{"formula": "HfAlSi", "sg": "No. 189", "xc": "r2SCAN meta-GGA", "volume [Å³ per atom]": 16}
{"formula": "YLu3Co4", "sg": "No. 8", "xc": "DFT (PBEsol)", "formation energy [eV per atom]": -0.2}
{"formula": "AgPt3", "sg": "Pmmm", "xc": "r2SCAN meta-GGA", "electron-phonon coupling constant λ": 0.436, "electrons' mean free path at 300 K [nm]": 6.271}
{"formula": "In2Ga2P3Sb", "sg": "No. 160", "case": "keeping the In2Ga2As3Sb lattice", "xc": "vdW-DF-C09", "calculated band gap [eV]": 0.0}
{"formula": "SnSe", "sg": "No. 11", "xc": "DFT-LDA", "remark": "doubtful", "volume [Å³ per atom]": 25, "observed": "SnSe (Fm-3m): volume = 27.27 Å³/atom (diffraction)"}
{"formula": "LiScI4", "sg": "No. 10", "xc": "TASK", "remark": "doubtful", "mean electron effective mass [electron masses]": 1.27}
{"formula": "ordered PbSe0.25Te0.75", "sg": "No. 123", "xc": "DFT (PBEsol)", "volume [Å³ per atom]": 32}
{"formula": "Rb2AgBi", "sg": "No. 63", "xc": "r2SCAN meta-GGA", "remark": "without LO-TO splitting", "highest zone-center phonon frequency [cm⁻¹]": 164}
{"formula": "Lu2ZnSb", "sg": "No. 38", "xc": "DFT (PBEsol)", "resistivity at 300 K [μΩ cm]": 36}
{"formula": "FeCr2S4", "sg": "C2/m", "case": "-1.6% biaxial strain in the (001) plane", "xc": "r2SCAN meta-GGA", "density of states within about 0.2 eV of the Fermi level [states/eV per atom]": 0.550, "energy relative to the unstrained cell [meV/atom]": 6.076, "mean in-plane stress, positive in tension [GPa]": -4.706}
{"formula": "BaMgPF", "sg": "No. 129", "xc": "DFT (PBEsol)", "shear modulus (Hill average) [GPa]": 31.13, "Young's modulus (Hill average) [GPa]": 77.84, "elastic constant C11 [GPa]": 110.6, "elastic constant C12 [GPa]": 19.51, "elastic constant C13 [GPa]": 35.87}
{"formula": "Nb4CN", "sg": "No. 164", "xc": "AM05", "density of states within about 0.2 eV of the Fermi level [states/eV per atom]": 0.401}
{"formula": "AuFe2Zn", "sg": "No. 123", "xc": "DFT-LDA", "calculated band gap [eV]": 0.0}
{"formula": "Ba3Pb2SnS6", "sg": "No. 5", "xc": "WC", "volume [Å³ per atom]": 29}
{"formula": "AuSn", "sg": "No. 187", "xc": "DFT-LDA", "density of states within about 0.2 eV of the Fermi level [states/eV per atom]": 0.441, "mean Fermi velocity [10⁵ m/s]": 10.32}
{"formula": "Sr2BaGa", "sg": "No. 99", "xc": "HSE06 hybrid DFT", "elastic constant C13 [GPa]": 9.49, "elastic constant C33 [GPa]": 24.68, "elastic constant C44 [GPa]": 11.45, "Poisson's ratio (Hill average)": 0.213, "longitudinal speed of sound in a polycrystal [km/s]": 2.951, "transverse speed of sound in a polycrystal [km/s]": 1.782}